Formula  Space group  Case  Theory  Remark  Result  experimental value
TaFeIr6  Pmma  -  DFT-r2SCAN  not the ground state  net magnetic moment 0.5 μB per atom  -
TaNb4Si3  C2/c  neutral Nb-on-Ta antisite defect, 32 atoms/cell  HISS  -  density of states within about 0.4 eV of the Fermi level 0.396 states/eV per atom  -
Zr2TiVS8  P2/m  Cl at the S position (site 4 of 4), 1/16 substitution  r²SCAN+rVV10  -  density of states within about 0.4 eV of the Fermi level 0.161 states/eV per atom; spin polarisation near the Fermi level 87.77 %; net spin moment of the cell 3 μB; largest spin moment on one atom 1.654 μB  -
TaW3S4Se4  Cm  Sb substituting for Se (site 4 of 4), 1 in 8  HISS  -  density of states within about 0.4 eV of the Fermi level 0.153 states/eV per atom  -
VTaC2  P3  neutral vanadium vacancy defect (6-fold site), 36 atoms/cell  DFT-PBEsol  -  density of states within about 0.4 eV of the Fermi level 0.415 states/eV per atom  -
CrSeBr  -  S at the Se position in a sheet, 1/12 substitution  DFT-r2SCAN  -  electron affinity 5.7 eV  -
Mg6ZnAl  C2/m  neutral Mg vacancy defect (next to 2 Al, 8 Mg and 2 Zn), 32-atom host supercell, chemical potentials taken from the elemental phases  DFT-PBEsol  doubtful  formation energy 0.8 eV  -
Zr2Zn3Ga3  Pmmm  neutral Ga vacancy defect (next to 2 Ga, 6 Zn and 4 Zr), 32 atoms/cell  DFT-r2SCAN  -  mean outward shift of the defect site's first shell of neighbours -0.032 Å; largest shift of a host atom 0.103 Å  -
ZnC4H2O4  C2/c  Si at the C position (next to 1 H), 1/16 substitution  DFT-HSE06  doubtful: it includes the strain energy of another functional's geometry  substitution energy 1.8 eV  -
ScHfGa6  P4/mmm  -  DFT (LDA)  -  density of states within about 0.4 eV of the Fermi level 0.324 states/eV per atom  -
CaFeOSe  P21  -  DFT-r2SCAN  -  calculated widest gap near the Fermi level 1.312 eV; calculated gap between filled and empty levels 1.312 eV  CaFeOSe (orthorhombic layered, corner-shared FeSe2O2 tetrahedra, Pnma): band gap = 1.83 eV (single crystal, 300 K, single-crystal optical absorption)
PdSn  -  (110) slab, approximately 10 Å thick, with Ge on the outermost Sn sites  HISS  -  work function 4.5 eV  -
Ag9Al2Sn  P4/mmm  neutral C interstitial, 24-atom host supercell, chemical potentials taken from the elemental phases  DFT-HSE06  doubtful: it includes the strain energy of another functional's geometry  formation energy 3.1 eV  -
Ta3V  Fm-3m  (110) surface, 6.8 Å film  DFT (LDA)  -  density of states within about 0.2 eV of the Fermi level 1.357 states/eV per atom  -
LiF2H (10-10)  R-3m  4.3 Å slab  DFT-r2SCAN  -  surface energy 0.7 J/m²  -
CaY3Bi4 (010)  P2/c  8.8 Å slab  DFT-HSE06  doubtful: it includes the strain energy of another functional's geometry  surface energy 0.7 J/m²  -
Hf3Zr3TiN7  I4mm  P at the N position (site 5 of 7), 7.14% P doping  DFT-r2SCAN  -  lattice constant a 3.245 Å; lattice constant c 31.96 Å; mean distance from the doped site to its 6 nearest neighbours 2.349 Å; change in volume per atom 4.043 %  -
Hf3ZrC2N2 (010)  C2/m  4.9 Å slab  DFT-HSE06  doubtful: it includes the strain energy of another functional's geometry  surface energy 3.6 J/m²  -
Ga2SnBi2  I4/mmm  Sb at the Bi position, 1/10 substitution  PET-OMat-S (machine-learned potential)  -  substitution energy 0.0 eV  -
HfPd4Zn5  P4/mmm  -  r²SCAN+SOC  doubtful: it includes the strain energy of another functional's geometry  formation energy -0.5 eV per atom  -
LiBa2AgP2 (11-20)  P-6m2  8.9 Å slab  WC  doubtful: it includes the strain energy of another functional's geometry  surface energy 0.8 J/m²  -
W7Ni6  R-3m  -  DFT-HSE06  -  density of states within about 0.4 eV of the Fermi level 0.672 states/eV per atom  -
WNi3Zn2 (101)  P4/mmm  7.7 Å slab  PET-MAD-S 1.6 (machine-learned potential)  -  surface energy 2.5 J/m²  -
V3Fe  Pm-3n  Ni at the Fe position, 1/8 substitution  DFT-HSE06  -  substitution energy -1.5 eV  -